DFT results

As1 Ni2 Sb1 in P6̄m2, no. 187, neutral antimony vacancy, supercell of 32 atoms | DFT (PBEsol) | DOS within ~0.4 eV of EF: 0.582 states/eV per atom
Eu4Se3S in Pm-3m | MACE-MPA-0 (machine-learned potential) | bulk modulus B0: 46 GPa
C2 N2 Nb3 Ti1 in P3m1, no. 156 | PET-OMAD-S (machine-learned potential) | bulk modulus B0: 263 GPa
FeCoNi in Imm2, (010) surface, 5.2 Å film | MACE-MPA-0 (machine-learned potential) | surface energy γ: 2.4 J/m2
rock-salt GeC in Fm3̄m, no. 225, (001) surface, 10.8 Å thick film | r²SCAN+D3(BJ) | electron work function: 4.6 eV
monteponite (CdO), (001) surface, 16.3 Å thick film | PW91 | theoretical band-gap energy: 0.0 eV; vs measured: bulk CdO (Fm-3m): band gap 0.8 eV
tetragonal gamma-LiAlO₂, (001) surface, 9.4 Å thick film | DFT (PBEsol) | average nearest-neighbour interatomic distance: 1.767 Å | film thickness measured between the outermost atomic centers: 8.016 Å | shortest nearest-neighbor distance: 1.670 Å
Al2 As1 P1 in Cm, no. 8, (010) surface, 4.0 Å thick film | DFT (PBEsol) | ionization potential: 5.8 eV
Ru1 Si1 Ti1 in Pnma, no. 62, (001) surface, 14.5 Å thick film | DFT (PBE) | average nearest-neighbour interatomic distance: 2.467 Å | film thickness measured between the outermost atomic centers: 13.06 Å | shortest nearest-neighbor distance: 2.335 Å
polydymite (Ni₃S₄), substitutional gallium on the nickel site (6-fold site), doped with 16.7% gallium | PW91 | DOS within ~0.4 eV of EF: 0.642 states/eV per atom
Pd2 Se3 Te1 in P2₁, no. 4 | MACE-MPA-0 (machine-learned potential) | heat of formation: -0.3 eV/atom
Ba2 S6 Ti1 V1 in P3̄m1, no. 164 | SevenNet-0 (machine-learned potential) (remark: doubtful: the cell and its end members may not have kept one structure) | E_mix (ref. BaTiS₃ and BaVS₃, both P63/mmc): -4.290 meV atom⁻¹
Ni3 Pd2 in C2/m, no. 12, (100) surface, 3.7 Å thick film | DFT (PBE) | average nearest-neighbour interatomic distance: 2.503 Å | film thickness measured between the outermost atomic centers: 2.852 Å | shortest nearest-neighbor distance: 2.500 Å
Ca3 F8 Zn1 in Pm3̄m, no. 221 | DFT (r2SCAN) | reciprocal of the direction-averaged inverse hole effective mass: 3.049 m_e
C3 Mo2 W1 in P6̄m2, no. 187 | DFT-LDA | DOS within ~0.4 eV of EF: 0.200 states/eV per atom
SiGe7 in P3m1, In substituting for Si, 1 in 4 | AM05 (remark: doubtful: it includes the strain energy of another functional's geometry) | substitutional energy: 0.6 eV